Calculated properties

TiCr₂NbO₈ (space group No. 65), using the TiRu₂NbO₈ cell parameters; optB88-vdW; net magnetic moment μ: 0.4 Bohr magnetons per atom
cubic perovskite potassium manganese fluoride (space group No. 221), +2% (001) biaxial strain, out-of-plane dimension fixed; BLYP; net magnetic moment μ: 0.0 Bohr magnetons per atom
Li₃V₃NbO₈ (space group No. 166); DFT (PBE) (remark: not the ground state); net magnetic moment μ: 0.4 Bohr magnetons per atom
MnFePt2 (space group P4/mmm); DFT (PBEsol) (remark: not the ground state); net magnetic moment μ: 1.9 Bohr magnetons per atom
RuNbO₄ (space group No. 65); LAK; net magnetic moment μ: 0.2 Bohr magnetons per atom
spinel magnesium ferrite; DFT (r2SCAN) (remark: not the ground state); net magnetic moment μ: 1.4 Bohr magnetons per atom; vs experimental value: saturation moment per atom 0.157 μB (spinel, extrapolated to 0 K)
CaCu5-type LaCo5 (space group P6/mmm); vdW-DF2; net magnetic moment μ: 1.1 Bohr magnetons per atom; vs experimental value: saturation moment per atom 1.22 μB
L12 Ni3Fe (space group Pm-3m), +3% biaxial strain in the (001) plane; DFT (LDA); net magnetic moment μ: 1.2 Bohr magnetons per atom; vs experimental value: unstrained Ni3Fe (Cu3Au type, Pm-3m): saturation moment per atom 1.2 μB (0 K, ordered state)
Fe₆PdNi (space group No. 123); WC; net magnetic moment μ: 2.1 Bohr magnetons per atom
Y₂Mn₂O₇ (space group No. 227), (001) in-plane biaxial strain of -0.75%; SCAN; net magnetic moment μ: 0.5 Bohr magnetons per atom; vs experimental value: unstrained Y2Mn2O7 (Fd-3m): saturation moment per atom 0.4818 μB (powder, 5 K, magnetization versus field)
TlVO₃ (thallium metavanadate) (space group No. 57); DFT (r2SCAN); net magnetic moment μ: 0.0 Bohr magnetons per atom
FeCo₂ (space group No. 160); vdW-DF2; net magnetic moment μ: 1.9 Bohr magnetons per atom
Cu2Sb-type dimanganese antimonide, (001) in-plane biaxial strain of -0.8%; DFT (PBE); net magnetic moment μ: 0.0 Bohr magnetons per atom; vs experimental value: unstrained Mn2Sb (P4/nmm): saturation moment per atom 0.624 μB
CoPd (space group No. 221); DFT (PBEsol); net magnetic moment μ: 1.1 Bohr magnetons per atom; vs experimental value: CoPd (alloy, Fm-3m): saturation moment per atom 1.165 μB (magnetic induction)
BaFe₂TiO₆ (space group No. 146); HSEsol; net magnetic moment μ: 0.0 Bohr magnetons per atom
Fe₃C (iron carbide) (space group No. 62); PW91; net magnetic moment μ: 1.2 Bohr magnetons per atom; vs experimental value: saturation moment per atom 1.2 μB (cementite, 291 K, average per Fe atom at 18 C)